{"compound": "V2RuPt", "space_group": "Pmmm, no. 47", "system": "(3,3) superlattice", "method": "vdW-DF-cx", "average DOS within approximately ±0.4 eV of the Fermi level [states/eV per atom]": 1.144}
{"compound": "Ti2CoSb", "space_group": "P21/m, no. 11", "method": "r2SCAN meta-GGA", "E_form [eV per atom]": -0.4}
{"compound": "Sc2GeTe", "space_group": "R-3m, no. 166", "method": "GAM", "average DOS within approximately ±0.4 eV of the Fermi level [states/eV per atom]": 0.325}
{"compound": "GeS2 (germanium(IV) sulfide)", "space_group": "P42/nmc, no. 137", "method": "rev-vdW-DF2", "median energy of optical transitions [eV]": 5.390}
{"compound": "CsGdSeS", "space_group": "P2/m, no. 10", "system": "(1,1) superlattice", "method": "HSE06 hybrid DFT", "magnetization M [μ_B/atom]": 1.8}
{"compound": "Rh6IrPt", "space_group": "P4/mmm", "system": "1 + 1 superlattice", "method": "r2SCAN meta-GGA", "average DOS within approximately ±0.4 eV of the Fermi level [states/eV per atom]": 1.325}
{"compound": "zinc-blende GaN", "space_group": "F-43m", "method": "r2SCAN meta-GGA", "empirical Vickers hardness estimate [GPa]": 16.88, "longitudinal wave velocity of the polycrystalline aggregate [km s⁻¹]": 7.525, "speed of sound (shear waves, polycrystal) [km s⁻¹]": 4.288, "ΘD (elastic) [K]": 629.8, "expt.": "Knoop hardness = 1830 kgf/mm² (zincblende); GaN (P63mc): longitudinal speed of sound = 7.8 km/s (from the single-crystal elastic constants), transverse speed of sound = 4.444 km/s (single crystal, average of measured single-crystal elastic constants), Debye temperature = 653 K (single crystal, from elastic constants, average of measured single-crystal elastic constants)"}
{"compound": "cubic LaAlO3", "space_group": "Pm-3m", "method": "GW (G0W0 from PBE)", "calculated E_gap [eV]": 4.7, "expt.": "LaAlO3 (amorphous): band gap = 5.6 eV"}